DFT results

RbCdCl3 (space group Pm-3m), on the lattice of RbMnCl3 by HSE06+BSE => index of refraction n at a wavelength of 589 nm accounting for electron-hole attraction 1.905 [measured: unstrained RbCdCl3 (Pnma): refractive index 1.736 (powder, at 589 nm, greatest principal value, grain immersion in white light)]